## rhombohedral Al2 As4 Ga3 Sb1 (R3m)
LDA results
volume: 23 Å³/atom

## orthorhombic Ag2 In1 Sn1 (Cmmm)
GGA-PBE results
volume: 22 Å³/atom

## zinc-blende MnTe, under an applied pressure of 3 GPa
MACE-MPA-0 (machine-learned potential) results
volume: 30 Å³/atom
lab value: MnTe (P63/mmc) at ambient pressure: volume 26.62 Å³/atom (diffraction)

## zinc-blende GaN (F-43m)
PET-OMAD-S (machine-learned potential) results
volume: 11 Å³/atom
lab value: GaN (P63mc): volume 11.52 Å³/atom (diffraction)

## La2LuAlO6 (C2/m), -0.8% uniaxial strain along [001]
MACE-MPA-0+D3(BJ) (machine-learned potential) results
volume: 13 Å³/atom

## orthorhombic As1 B2 In2 P3 (Pmm2), ε_biax = -0.75% in the (100) plane
PET-OMat-S (machine-learned potential) results
volume: 19 Å³/atom

## hexagonal F1 Sb1 Sn1 (P-6m2)
PET-MAD-S 1.6 (machine-learned potential) results
volume: 21 Å³/atom

## orthorhombic Ba1 O7 Sr1 V2 (Immm)
PBE+U results
volume: 13 Å³/atom

## trigonal S (P3221), under an applied pressure of 4.5 GPa
GGA-PBEsol results
volume: 18 Å³/atom
lab value: S (Fddd) at ambient pressure: volume 25.52 Å³/atom (diffraction)

## rhombohedral Bi1 Na1 O6 Zr2 (R3), ε_biax = -2% in the (10-10) plane
r²SCAN results
volume: 13 Å³/atom

## MgZnO2 (Pmc21), +3% uniaxial strain along [100]
AM05 results
volume: 12 Å³/atom

## Si5GeP8 (Pm)
r²SCAN results
volume: 20 Å³/atom

## tetragonal Ge1 O4 Zr1 (I-4m2), under an applied pressure of 8 GPa
PET-OMat-S (machine-learned potential) results
volume: 12 Å³/atom
lab value: Ge1 O4 Zr1 (I41/a) at ambient pressure: volume 10.41 Å³/atom (diffraction)

## rhombohedral Li1 O3 Ta1 (R3), ordered, space group R3, 71% unlike pairs
MACE-MPA-0 (machine-learned potential) results
volume: 13 Å³/atom
lab value: Li1 O3 Ta1 (R3c): volume 10.56 Å³/atom (diffraction)

## monoclinic Al3 Ga1 N6 Sc2 (Cm)
GGA-PBEsol results
volume: 12 Å³/atom

## orthorhombic Ni1 Si2 Zr1 (Pmn21)
GGA-PBEsol results
volume: 14 Å³/atom

## tetragonal Co1 Ru1 Si2 (P4/mmm), under an applied pressure of 6 GPa
PW91 results
volume: 12 Å³/atom

## rhombohedral Ag1 Cu2 Pt1 (R-3m)
PET-OMat-S (machine-learned potential) results
volume: 14 Å³/atom

## trigonal Bi1 Cd1 Cl1 Hg1 (P3m1), under an applied pressure of 0.5 GPa
GGA-PBE results
volume: 37 Å³/atom

## CsCl-type LiHg (Pm-3m), -1.5% uniaxial strain parallel to [110]
rVV10 results
volume: 19 Å³/atom
lab value: unstrained LiHg (Pm-3m): volume 17.76 Å³/atom (diffraction)

## Al2GaN3 (P3m1)
r²SCAN results
volume: 11 Å³/atom

## monoclinic Re2 Ta1 Te8 W1 (Pm)
PBE+D3(BJ) results
volume: 24 Å³/atom

## orthorhombic Ba1 O9 Pb2 Zr3 (Amm2), +2% uniaxial strain parallel to [100]
GGA-PBEsol results
volume: 15 Å³/atom

## orthorhombic C1 Ge1 Si2 (Pmn21), ε_biax = +1.5% in the (001) plane
GFN1-xTB (tight binding) results
remark: doubtful: it relaxed to a cell whose proportions differ from the given one's by over 8%
volume: 17 Å³/atom

## tetragonal Eu1 F2 Hg2 O2 (P4/mbm)
PBE+U results
volume: 18 Å³/atom

## monoclinic Co1 Cr1 Ge2 (P21), -2% uniaxial strain parallel to [001]
GGA-PBE results
volume: 13 Å³/atom

## monoclinic Hf1 O4 Ti1 (Pc)
MACE-MPA-0+D3(BJ) (machine-learned potential) results
volume: 11 Å³/atom

## monoclinic B2 Co1 Fe1 (P21/m)
WC results
volume: 8 Å³/atom

## trigonal Mo1 S3 Se1 W1 (P3m1), under an applied pressure of 1 GPa
LDA results
volume: 17 Å³/atom

## monoclinic Ni2 Pd1 Pt1 Si4 (Pm), ε_biax = -0.8% in the (001) plane
LDA results
volume: 13 Å³/atom

## hexagonal Bi1 Zn2 (P6/mmm)
GGA-PBEsol results
volume: 20 Å³/atom

## tetragonal Mo1 N2 Ti1 (P4/mmm)
PET-OMat-S (machine-learned potential) results
volume: 10 Å³/atom